Calculations on Cu2GaSbSe4 [I-42m, tetragonal] with LDA (remark: without LO-TO splitting) yield a highest-frequency Γ mode without LO–TO splitting of 242 1/cm.
Calculations on AlP [P42/mnm] (+3% uniaxial strain along [001]) with PBEsol (remark: without LO-TO splitting) yield a highest-frequency Γ mode without LO–TO splitting of 449 1/cm.
Calculations on RaNaSF [P4/nmm, tetragonal] with PET-MAD-S 1.6 (machine-learned potential) (remark: without LO-TO splitting) yield a highest-frequency Γ mode without LO–TO splitting of 284 1/cm.
With MACE-MPA-0+D3(BJ) (machine-learned potential), we obtain for Sr2Bi2O2S3 [C2/m, monoclinic] (remark: without LO-TO splitting) a highest-frequency Γ mode without LO–TO splitting of 573 1/cm.
With PET-MAD-S 1.6 (machine-learned potential), we obtain for AuCu2Zn [Pmmm, orthorhombic] (remark: without LO-TO splitting) a highest-frequency Γ mode without LO–TO splitting of 201 1/cm.
With PBEsol, we obtain for RuPb4P4 [P1, triclinic] (remark: without LO-TO splitting) a highest-frequency Γ mode without LO–TO splitting of 353 1/cm.
With PBEsol, we obtain for TiSiC2 [P6_3mc, hexagonal] (at a pressure of 5 GPa) (remark: without LO-TO splitting) a highest-frequency Γ mode without LO–TO splitting of 811 1/cm.
Calculations on CaZrSb2 [R3m, rhombohedral] with MACE-MPA-0 (machine-learned potential) (remark: without LO-TO splitting) yield a highest-frequency Γ mode without LO–TO splitting of 174 1/cm.
With r2SCAN, we obtain for ordered In0.4Al0.6As0.4Sb0.6 [R3m, rhombohedral] (remark: without LO-TO splitting) a highest-frequency Γ mode without LO–TO splitting of 353 1/cm.
As measured, ZrSiO4 (zircon, tetragonal, I41/amd) has a highest zone-centre phonon of 1008 cm⁻¹ (Raman spectroscopy). With r2SCAN, we obtain for ZrSiO4 [I-4m2] (remark: without LO-TO splitting) a highest-frequency Γ mode without LO–TO splitting of 791 1/cm.
With r2SCAN+D3(BJ), we obtain for Sn3ZnO4 [Amm2] (-3% biaxial strain in the (001) plane) (remark: without LO-TO splitting) a highest-frequency Γ mode without LO–TO splitting of 582 1/cm.
With r2SCAN+D3(BJ), we obtain for LiIrSe2 [R-3m, rhombohedral] (remark: without LO-TO splitting) a highest-frequency Γ mode without LO–TO splitting of 212 1/cm.
Calculations on Nb4ZnSnC2 [P-6m2, hexagonal] with PBEsol (remark: without LO-TO splitting) yield a highest-frequency Γ mode without LO–TO splitting of 657 1/cm.
With LDA, we obtain for CdGa2O4 [P-42m] (remark: without LO-TO splitting) a highest-frequency Γ mode without LO–TO splitting of 716 1/cm.
Calculations on Pt3Au2Cu [P-3m1, trigonal] (under uniaxial strain of -1.5% in the [1-100] direction, other dimensions fixed) with r2SCAN (remark: without LO-TO splitting) yield a highest-frequency Γ mode without LO–TO splitting of 247 1/cm.
Calculations on AgAlSe2 (silver aluminium diselenide) [P3m1, trigonal] (using the AgAlS2 cell parameters) with MACE-MPA-0+D3(BJ) (machine-learned potential) (remark: without LO-TO splitting) yield a highest-frequency Γ mode without LO–TO splitting of 406 1/cm.
With r2SCAN, we obtain for Cu2GeS3 (copper germanium sulphide) [Imm2, orthorhombic] (under uniaxial strain of +2.4% in the [001] direction, other dimensions fixed) (remark: without LO-TO splitting) a highest-frequency Γ mode without LO–TO splitting of 387 1/cm.
Calculations on FePt2Ni [P4/mmm, tetragonal] (uniaxial strain ε = -0.75% along [001]) with EAM (force field) (remark: without LO-TO splitting) yield a highest-frequency Γ mode without LO–TO splitting of 241 1/cm.
In the lab, C (diamond, Fd-3m) shows a highest zone-centre phonon of 1331 cm⁻¹ (Raman). Calculations on C (carbon) [R-3m, rhombohedral] with vdW-DF3-opt1 (remark: doubtful: the k-mesh, or the interpolation on it, may be too coarse; without LO-TO splitting) yield a highest-frequency Γ mode without LO–TO splitting of 1585 1/cm.
With LDA, we obtain for MnRu2As [Fm-3m, cubic] (remark: without LO-TO splitting) a highest-frequency Γ mode without LO–TO splitting of 250 1/cm.
With r2SCAN, we obtain for Sc2PbTiO6 [R3] (+2.4% biaxial strain in the (0001) plane) (remark: without LO-TO splitting) a highest-frequency Γ mode without LO–TO splitting of 654 1/cm.
With PBEsol, we obtain for PtNi5Sn2 [I4/mmm] (remark: without LO-TO splitting) a highest-frequency Γ mode without LO–TO splitting of 266 1/cm.
With SevenNet-0 (machine-learned potential), we obtain for Na2SbO3F [I4mm] (remark: without LO-TO splitting) a highest-frequency Γ mode without LO–TO splitting of 724 1/cm.
Calculations on ordered Mg0.25Zn0.75S0.5Se0.5 [Amm2, orthorhombic] with PBEsol (remark: without LO-TO splitting) yield a highest-frequency Γ mode without LO–TO splitting of 353 1/cm.